We ran PET-OMAD-S (machine-learned potential) on kesterite Cu2ZnSiS4 (I-4) and found that its volume is 17.6 Å³/atom. When Cu2ZnSiS4 (Pmn21) is measured, the volume is 18.26 Å³/atom (296 K, diffraction).

We ran r²SCAN+SOC on Co2PdSn4 (R-3m) (+1.5% isotropic strain within the (0001) plane) and found that its volume is 19.1 Å³/atom.

When NaRhS2 (P-3m1) is calculated with PBEsol+DMFT, the computed band gap is 1.32 eV.

When In6AlAs6Sb (R3m) is calculated with GAM, the volume is 31.0 Å³/atom.